With DD-RSH-CAM, we obtain for cubic BN (uniaxial strain ∥ [111]: +1.2%) a calculated min. direct gap of 11.43 eV. Experiment gives BN (hexagonal (h-BN), P63/mmc) a smallest direct gap of 6.4 eV (film, 300 K, photocurrent spectroscopy). With HSE06 hybrid DFT, we obtain for HfMnCoGe (space group F-43m) a calculated band-gap energy of 1.2 eV. With r2SCAN meta-GGA, we obtain for RbKS5 (space group Cm) a static dielectric constant ε0 of 6. With HSE06 hybrid DFT, we obtain for Sr3Sc2O6 (space group I4/mmm) (+1.2% biaxial strain in the (001) plane) a calculated band-gap energy of 4.1 eV.